| Compound | Symmetry | Case | Theory | Remark | ε(0) | measured |
|---|---|---|---|---|---|---|
| M'-lutetium tantalate | P2/c | (100) biaxial strain, ε = +1.2% | GGA-PBEsol | - | 19.6 | unstrained LuTaO4 (M'-type fergusonite, P2/a, P2/c): static permittivity 16.2 (ceramic, 300 K, infrared reflectivity fit) |
| Al3In4P6As | Cm | using the In4Al3P6Sb cell parameters | r²SCAN | - | 11.8 | - |
| calcium molybdate | P2/c | - | r²SCAN+D3(BJ)-ATM | - | 12.1 | CaMoO4 (scheelite, tetragonal, I41/a): static permittivity 10.79 (ceramic, microwave dielectric measurement) |
| Nb2LiNaS4 | P-3m1 | - | LDA | - | 13.4 | - |
| Ca2RbCl5 | Immm | at 6 gigapascals | GGA-PBEsol | - | 6.5 | - |
| La3YPd4O10 | Pm | - | r²SCAN | - | 17.7 | - |
| CuAuRb2Se2 | C2/m | under uniaxial strain of -1% in the [100] direction | GGA-PBEsol | - | 8.6 | - |
| hexagonal BaBr2 | P-62m | - | r²SCAN+D3(BJ)-ATM | - | 10.8 | - |
| SnSc2MgO6 | R3 | at 4 gigapascals | GGA-PBEsol | - | 14.2 | - |
| NaBrF2 | P63/mmc | at 12 gigapascals | GGA-PBEsol | doubtful | 4.7 | - |
| LaRa2AsO6 | Fm-3m | - | SOGGA | - | 21.4 | - |
| ordered Mg0.5Hg0.5S | C2/m | - | r²SCAN | - | 8.1 | - |
| Li4Cl3Br | Pm-3m | - | r²SCAN | - | 17.3 | - |
| HfNb3O6 | R-3 | - | GGA-PBEsol | doubtful | 14.0 | - |
| ZnMg3SeTe3 | Pmm2 | - | r²SCAN | - | 8.2 | - |
| RbCsSc2Se4 | P-6m2 | on the lattice of RbCsSc2S4 | GGA-PBEsol | - | 13.4 | - |
| Hf2TiGeO8 | C222 | on the lattice of Hf2SnGeO8 | GGA-PBEsol | doubtful: two programs disagree under PBEsol | 86.7 | - |
| SnRbP | R3m | - | GGA-PBEsol | doubtful | 12.4 | - |
| LaAcK2Se4 | P2/m | - | GGA-PBEsol | - | 12.4 | - |
| Ag2MgSiO4 | C2/m | - | r²SCAN | - | 11.1 | - |
| Tl2Li2NaBr5 | Cm | - | r²SCAN | - | 14.9 | - |
| SnCdLi2Se2Te2 | C2 | using the Li2CdGeSe2Te2 cell parameters | r²SCAN | - | 9.3 | - |
| K2BeGeCl6 | R3 | - | GGA-PBEsol | - | 5.9 | - |
| BaAg2HfSe4 | I222 | - | r²SCAN | - | 13.7 | - |